{"formula": "monoclinic Cd₄Cu₂La₃", "sg": "C2/m, #12", "xc": "DFT-r2SCAN", "volume [A^3/atom]": 25}
{"formula": "orthorhombic SnCu₂Te₃", "sg": "Cmc2₁, #36", "case": "(001) biaxial strain, ε = -1%", "xc": "DFT-PBEsol", "volume [A^3/atom]": 28}
{"formula": "MgZnSe2", "sg": "P-6m2", "xc": "DFT-r2SCAN", "volume [A^3/atom]": 24}
{"formula": "monoclinic ordered Hf₀.₆Ti₀.₄SSe", "sg": "Cm, #8", "case": "(010) biaxial strain, ε = -3%", "xc": "BEEF-vdW", "volume [A^3/atom]": 23}
{"formula": "cubic ReSTe", "sg": "F4̄3m, #216", "xc": "DFT-PBEsol", "volume [A^3/atom]": 21, "measured": "volume = 21.11 Å³/atom (296 K, diffraction)"}
{"formula": "triclinic Cu₃Zn₃S₅Se", "sg": "P1, #1", "xc": "DFT-PBEsol", "volume [A^3/atom]": 19}
{"formula": "orthorhombic Ir₅Lu₂B₄", "sg": "Fmmm, #69", "xc": "DFT-r2SCAN", "volume [A^3/atom]": 13}
{"formula": "Ge4Sn2SeTe5", "sg": "P3m1", "xc": "DFT-PBEsol", "volume [A^3/atom]": 27}
{"formula": "tetragonal Mo₂Hf₅", "sg": "I4/mmm, #139", "xc": "DFT-HSE06", "volume [A^3/atom]": 20}
{"formula": "zinc-blende cadmium(II) selenide", "sg": "F4̄3m, #216", "case": "(110) biaxial strain, ε = +1.6%", "xc": "mBEEF", "volume [A^3/atom]": 30, "measured": "unstrained CdSe (P63mc): volume = 28.05 Å³/atom (diffraction)"}
{"formula": "trigonal ordered Sn₀.₃₇₅Ge₀.₃₁₂₅Si₀.₃₁₂₅", "sg": "P3m1, #156", "xc": "DFT-r2SCAN", "volume [A^3/atom]": 26}
{"formula": "trigonal SnY₃Mg₂", "sg": "P3̄m1, #164", "xc": "DFT-PBEsol", "volume [A^3/atom]": 26}
{"formula": "cubic barium aluminum niobate (Ba₂AlNbO₆)", "sg": "Fm3̄m, #225", "xc": "DFT-HSE06", "volume [A^3/atom]": 13}
{"formula": "monoclinic ordered ZrNiSi₀.₇₅Ge₀.₂₅", "sg": "Pm, #6", "xc": "r2SCAN+rVV10", "volume [A^3/atom]": 15}
{"formula": "trigonal ordered In₀.₇₅Al₀.₂₅P₀.₇₅As₀.₂₅", "sg": "P3m1, #156", "case": "(0001) biaxial strain, ε = -1.5%", "xc": "DFT-PBEsol", "volume [A^3/atom]": 24}
{"formula": "tetragonal Mn₂WGe", "sg": "P4/mmm, #123", "case": "(001) biaxial strain, ε = +1.5%", "xc": "DFT-r2SCAN", "volume [A^3/atom]": 13}
{"formula": "D03-ordered triiron aluminide", "case": "+1.5% strain applied along the [110] axis", "xc": "DFT (LDA)", "volume [A^3/atom]": 11}
{"formula": "hexagonal ordered Ti₂Sn₀.₅Si₀.₅C", "sg": "P6̄m2, #187", "xc": "DFT-PBEsol", "volume [A^3/atom]": 14}
{"formula": "orthorhombic CV₂", "sg": "Pbcn, #60", "case": "+2% strain applied along the [100] axis", "xc": "DFT-r2SCAN", "volume [A^3/atom]": 11, "measured": "unstrained CV2 (Pbcn): volume = 10.99 Å³/atom (diffraction)"}
{"formula": "rhombohedral metallic rhodium (Rh)", "sg": "R3̄m, #166", "xc": "BEEF-vdW", "volume [A^3/atom]": 14, "measured": "Rh (Fm-3m): volume = 13.75 Å³/atom (diffraction)"}
{"formula": "monoclinic ordered Nb₀.₅Ta₁.₅C", "sg": "C2/m, #12", "case": "(001) biaxial strain, ε = +1.5%", "xc": "MACE-MPA-0 (machine-learned potential)", "volume [A^3/atom]": 14}
{"formula": "CsK2InBr4", "sg": "I4/mmm", "case": "at 1 GPa", "xc": "DFT-r2SCAN", "volume [A^3/atom]": 38}
{"formula": "trigonal CaTlSbBr₆", "sg": "P312, #149", "xc": "DFT-HSE06", "volume [A^3/atom]": 39}
{"formula": "monoclinic distrontium divanadate (Sr₂V₂O₇)", "sg": "C2/m, #12", "xc": "DFT-PBEsol", "volume [A^3/atom]": 16, "measured": "Sr2V2O7 (P41): volume = 14.50 Å³/atom (diffraction)"}